{"compound": "iridarsenite (iridium diarsenide)", "method": "PET-OMat-S+D3(BJ) (machine-learned potential)", "volume [Å³/atom]": 18, "measured": "volume = 17.34 Å³/atom (diffraction)"}
{"compound": "tetragonal Ba2TiNbO6", "space_group": "P4/mmm", "system": "+1% biaxial strain in the (001) plane", "method": "r2SCAN", "calculated band gap [eV]": 0.0}
{"compound": "orthorhombic NbMoN2", "space_group": "Pmm2", "method": "PBE", "density of states within about 0.2 eV of the Fermi level [states/eV per atom]": 0.404, "mean Fermi velocity [10⁵ m/s]": 4.483}
{"compound": "hexagonal LiC12", "space_group": "P6/mmm", "system": "+2.4% uniaxial strain along [1-100], other dimensions held", "method": "vdW-DF-C09", "density of states within about 0.4 eV of the Fermi level [states/eV per atom]": 0.128}
{"compound": "14H-silicon carbide", "system": "+0.75% biaxial strain in the (10-10) plane", "method": "GFN1-xTB (tight binding)", "volume [Å³/atom]": 11, "measured": "unstrained SiC (P3m1): volume = 10.35 Å³/atom (diffraction)"}
{"compound": "ZrTiGe2Si2", "space_group": "C2", "method": "r2SCAN", "calculated band gap [eV]": 0.0}
{"compound": "orthorhombic manganese sulfide (MnS)", "space_group": "Cmc21", "method": "PBEsol", "lattice constant a [Å]": 3.815, "lattice constant b [Å]": 6.418, "lattice constant c [Å]": 6.322, "density [g/cm³]": 3.733, "mean distance to the nearest neighbour [Å]": 2.315, "shortest distance from S to its first shell of neighbours [Å]": 2.315, "measured": "MnS (Fm-3m): density = 3990 kg/m³ (298 K)"}
{"compound": "orthorhombic SnSiO4", "space_group": "Cmmm", "system": "-0.5% uniaxial strain along [100]", "method": "MACE-MPA-0 (machine-learned potential)", "volume [Å³/atom]": 10}
{"compound": "ZrNi", "space_group": "P4/nmm", "system": "at 7.5 GPa", "method": "LDA", "density of states within about 0.2 eV of the Fermi level [states/eV per atom]": 0.983, "mean Fermi velocity [10⁵ m/s]": 3.077}
{"compound": "trigonal Sn7Si5", "space_group": "P3m1", "system": "+2.4% uniaxial strain along [11-20], other dimensions held", "method": "PBEsol", "calculated band gap [eV]": 0.0}
{"compound": "hexagonal AlB5N6", "space_group": "P-62m", "system": "+1.5% uniaxial strain along [1-100]", "method": "GFN1-xTB (tight binding)", "remark": "doubtful", "hole mass (harmonic mean over directions) [m_e]": 1.484}
{"compound": "Sc2InGaO6", "space_group": "Cm", "method": "PBE", "shortest distance from In to its first shell of neighbours [Å]": 2.044, "longest distance from In to its first shell of neighbours [Å]": 2.298}